{"formula": "Zr2NbSb", "sg": "I-42m", "xc": "r2SCAN", "energy of formation [eV per atom]": -0.43}
{"formula": "MgHF", "sg": "Cmmm, no. 65", "xc": "HSE06", "energy of formation [eV per atom]": -1.93}
{"formula": "Nb5Au2Cd", "sg": "P4/mmm", "xc": "r2SCAN", "energy of formation [eV per atom]": -0.10}
{"formula": "ScZrB2", "sg": "R3m", "xc": "r2SCAN", "energy of formation [eV per atom]": -0.69}
{"formula": "Na4ZnUO6", "sg": "P3112, no. 151", "xc": "r2SCAN", "energy of formation [eV per atom]": -2.34}
{"formula": "Li2PtF", "sg": "R-3m", "xc": "r2SCAN", "energy of formation [eV per atom]": -1.86}
{"formula": "Pd2HgCd", "sg": "I4/mmm, no. 139", "xc": "r2SCAN", "energy of formation [eV per atom]": -0.36}
{"formula": "RbN3", "sg": "Cmcm", "xc": "r²SCAN+rVV10", "energy of formation [eV per atom]": -0.22, "lab value": "RbN3 (I4/mcm): formation enthalpy = -3.766 kJ/mol (298.15 K, National Bureau of Standards evaluation of thermochemical measurements)"}
{"formula": "ZnSc2S4 thiospinel", "xc": "r²SCAN+rVV10", "energy of formation [eV per atom]": -1.86}
{"formula": "RbCuTe", "sg": "Cmcm, no. 63", "xc": "r²SCAN+rVV10", "energy of formation [eV per atom]": -0.64}
{"formula": "BaAu2As4", "sg": "I4/mmm, no. 139", "case": "ISPIN = 1", "xc": "r2SCAN", "energy of formation [eV per atom]": -0.33}
{"formula": "VH", "sg": "I-4m2, no. 119", "case": "ISPIN = 1", "xc": "r2SCAN", "energy of formation [eV per atom]": -0.23}